First-principles data

PET-MAD-S 1.6 (machine-learned potential) predicts that alpha-V2O5 in Pmmn has an atomic volume of 12.9 Å³/atom. As measured, V2O5 (Pmmn) has a volume of 12.65 Å³/atom (diffraction). r2SCAN meta-GGA predicts that NaSnP(11-20) in P63mc (thickness t = 9.8 Å) has a VBM depth below vacuum of 3.87 eV. DFT (PBE) gives a neutral Ga vacancy (4-fold site) in GaAlNAs in P3m1 (32-atom cell) a maximum host-atom displacement Δr_max of 0.403 Å. rev-vdW-DF2 predicts that a vanadium-for-Mo substitution in NbMoS2Se2 in P-6m2 (1-in-4 replacement) has a DOS within ~0.4 eV of EF of 0.611 states/eV per atom. MACE-MPA-0 (machine-learned potential) gives bcc Mo(1 1 0) (thickness t = 11.2 Å) a surface formation energy of 2.77 J/m2. When Mo (Im-3m) is measured, the mean surface energy is 1.96 J/m² (at melting point). PBE0@PBE predicts that zinc-blende CdSe(1 1 0) (thickness t = 17.2 Å) has a VBM depth below vacuum of 6.60 eV. In experiments on CdSe (wurtzite, P63mc), the ionisation energy is 6.62 eV ((110) face, photothreshold). r2SCAN meta-GGA predicts that WMoN2 in P3m1 (remark: doubtful: it includes the strain energy of another functional's geometry) has a formation energy per atom of -0.38 eV atom⁻¹. DFT (PBEsol) gives In substituting for Cd in CdZnTiSe4 in I-4 (under -3% of biaxial strain in the (001) plane, 1 in 5) (remark: doubtful) a total spin magnetic moment of the cell of 0.107 μB and a highest spin magnetic moment among all atomic sites of 0.021 μB. MACE-MPA-0+D3(BJ) (machine-learned potential) predicts that a sheet of CdHfCl6 in R3 (2 layers) has a cleaving energy of 0.19 J/m2. DFT (PBEsol) gives a (10-10)-cut slab of RhBi (~7 Å thick, outermost Bi replaced by Zn) a work function φ of 4.75 eV. DFT (PBEsol) gives Ti2SiGe(0 1 0) in C2/m (thickness t = 5.4 Å) a surface formation energy of 1.84 J/m2. DFT (PBEsol) gives an O-for-N substitution (O_N) in ScGaN2 in P-4m2 (doped with 25% oxygen) a unit-cell parameter a of 3.346 Å, a c of 4.644 Å, an average distance from the dopant site to its 4 nearest neighbors of 2.109 Å and a volumetric strain based on volume per atom of 1.509 %. DFT-LDA predicts that Ti2GaAl(1 1 0) in Pmmm (thickness t = 4.6 Å) (remark: doubtful: it includes the strain energy of another functional's geometry) has a surface formation energy of 1.96 J/m2. DFT-LDA gives SnPb3Se2Te2 in I4/mmm a D_calc of 8.155 g/cm^3, an average nearest-neighbour interatomic distance of 3.064 Å, a unit-cell parameter a of 6.169 Å, a c of 12.34 Å, a mean separation ⟨d⟩ between lead and its 6 closest neighbors of 3.091 Å and a mean separation ⟨d⟩ between tin and its 6 closest neighbors of 3.066 Å. DFT-LDA predicts that WAs(10-10) in P63mc (thickness t = 5.2 Å) (remark: doubtful: it includes the strain energy of another functional's geometry) has a surface formation energy of 0.88 J/m2. DFT-LDA predicts that SnS(0 1 0) in Pnma (thickness t = 8.0 Å) (remark: doubtful: it includes the strain energy of another functional's geometry) has a surface formation energy of 0.51 J/m2. DFT (PBEsol) gives Zn substituting for Al (site 2 of 2) in Sc4Al3N7 in R-3m (11.1% Zn) (remark: doubtful) a total spin magnetic moment of the cell of 0.129 μB and a highest spin magnetic moment among all atomic sites of 0.010 μB. optB88-vdW predicts that the neutral Al vacancy (V_Al) in α-ZnAl2S4 (vs. pure elements, 28 atoms/cell) (remark: doubtful: it includes the strain energy of another functional's geometry) has a defect formation energy of 6.34 eV. AM05 predicts that V2CoNiSi8 in C2/m has a DOS within ~0.4 eV of EF of 0.477 states/eV per atom. HSE06 hybrid DFT predicts that zinc-blende InAs has a theoretical band gap Eg of 0.24 eV. In the lab, it shows a band gap of 0.36 eV. DFT (PBEsol) predicts that the (010) surface of Mn2Fe3 in Fmmm (7.8 Å film) has a DOS within ~0.2 eV of EF of 1.390 states/eV per atom, a spin polarisation in the vicinity of the Fermi level of 27.05 % and a highest spin magnetic moment among all atomic sites of 2.431 μB. DFT (PBEsol) predicts that a (110)-cut slab of LaAu2 (~8 Å thick) has a work function φ of 3.48 eV. DFT (PBE) predicts that SiSn(11-20) in P3m1 (H-terminated 8.5 Å slab) has an electron affinity χ of 3.65 eV. DFT (PBE) predicts that rock-salt NbC in Fm-3m has an atomic volume of 11.3 Å³/atom. Experiment gives it a volume of 11.16 Å³/atom (diffraction).